| compound | symmetry | system | theory | atomic volume [Å³/atom] | measured |
|---|---|---|---|---|---|
| Cs2MgSnS4 | I-42m | - | r²SCAN | 30.2 | - |
| LuMoN2 | R-3m, #166 | - | SCAN+rVV10 | 11.2 | - |
| Li5Ge | R32, #155 | - | GGA-PBEsol | 15.7 | - |
| Cu2AuSn | P4/mmm | - | PET-OMat-S (machine-learned potential) | 16.2 | - |
| BaCu4As2 | R-3m, #166 | (0001)-plane biaxial strain: -0.8% | r²SCAN | 17.7 | unstrained BaCu4As2 (R-3m): volume 18.09 Å³/atom (diffraction) |
| Sb3S3O | P63/m | - | GGA-PBEsol | 23.4 | - |
| SrCu2O2 | I4_1/amd, #141 | (100)-plane biaxial strain: -1.5% | GGA-PBEsol | 14.1 | - |
| B1 cadmium monosulfide | - | P = 7.5 GPa | WC | 18.3 | CdS (F-43m) at ambient pressure: volume 24.81 Å³/atom (diffraction) |
| PdZn2Al | P63/mmc | - | PET-OMat-S (machine-learned potential) | 15.8 | - |
| Cs2MnF2Cl4 | I4/mmm | - | GGA-PBEsol | 26.6 | - |
| AgTi7 | Fm-3m, #225 | - | GGA-PBEsol | 16.6 | - |
| SnHf2SSe5 | Cm, #8 | - | r²SCAN+D3(BJ) | 25.3 | - |
| SrSc2S3O | Cmc2_1, #36 | - | vdW-DF2 | 20.7 | - |
| WCoGe | Pnma | - | GGA-PBEsol | 13.1 | - |
| CrMoP2 | P-3m1, #164 | - | r²SCAN | 13.3 | - |
| Ag3AuIn8 | P422, #89 | - | r²SCAN | 22.4 | - |
| MoWO5 | C2/c, #15 | - | r²SCAN | 12.1 | - |
| Y2Zr2Rh3 | R-3m, #166 | (0001)-plane biaxial strain: +0.5% | GGA-PBEsol | 20.7 | - |
| Sc4RuIr | I422, #97 | P = 4 GPa | DFT-LDA | 18.2 | - |
| RbErS2 | R-3m, #166 | - | SevenNet-0 (machine-learned potential) | 27.2 | volume 26.67 Å³/atom (293 K, diffraction) |
| HfZrPdS6 | P1, #1 | (010)-plane biaxial strain: -2% | rev-vdW-DF2 | 20.2 | - |
| GeC | P3m1 | at 6 GPa | HSE | 11.5 | - |
| 1T-TaS2 | P-3m1 | +1% uniaxial strain along [11-20] | r²SCAN+D3(BJ) | 19.4 | unstrained TaS2 (Fmm2): volume 35.06 Å³/atom (diffraction) |
| BeMg3S2Se2 | R3m | - | GGA-PBEsol | 22.0 | - |